First-principles data

When HfSiO4 (amorphous) is measured, the band gap is 6.0 eV. According to r2SCANh, hafnium silicate (HfSiO4) in P63mc has a calculated bandgap energy of 6.15 eV. According to rVV10, PbSiSb2 in R3m (under 2 GPa) has a calculated bandgap energy of 0.00 eV. At the SCAN level, Mg2SnSiN4 in Aem2 shows a calculated bandgap energy of 1.84 eV. Experimentally, Ba2ZrTiO6 (alloy, Pm-3m) has a band gap of 3.3 eV (diffuse reflectance). According to HSE06, Ba2ZrTiO6 in P4mm has a calculated bandgap energy of 3.93 eV. According to HSE06, MgCdSSe in R3m has a calculated bandgap energy of 1.69 eV. According to PBE, ScAlO3 in R32 has a calculated bandgap energy of 4.50 eV. According to PBE0@PBE, Zn3SiO5 in P4/nmm has a calculated bandgap energy of 4.19 eV. According to PW91, PbSiGeC in R3m (on the lattice of SnSiGeC) has a calculated bandgap energy of 0.00 eV. At the HSE06 level, RbCuTe in P4/nmm (biaxially strained by +1% in the (001) plane, cell otherwise fixed) shows a calculated bandgap energy of 1.16 eV. At the rev-vdW-DF2 level, W2Se3S in Pm shows a calculated bandgap energy of 0.96 eV. According to LAK, Sr2CdGaBi4 in I-4m2 has a calculated bandgap energy of 0.00 eV. In the lab, Mn (P4132) at ambient pressure shows a band gap of 0 eV (a metal, no gap). According to rSCAN, Mn in Fm-3m (at 8 GPa) (remark: doubtful) has a calculated bandgap energy of 0.00 eV. At the PBE0 level, NaInGeS4 in P63 shows a calculated bandgap energy of 2.84 eV. According to PBE0@PBE, AgMgBO3 in P63/mmc has a calculated bandgap energy of 3.14 eV. According to PBE0@PBE, HfZrS4 in P2/m (biaxially strained by +2% in the (100) plane, cell otherwise fixed) has a calculated bandgap energy of 2.47 eV. According to HSE06@PBE, Au3PS3 in R3c has a calculated bandgap energy of 2.45 eV.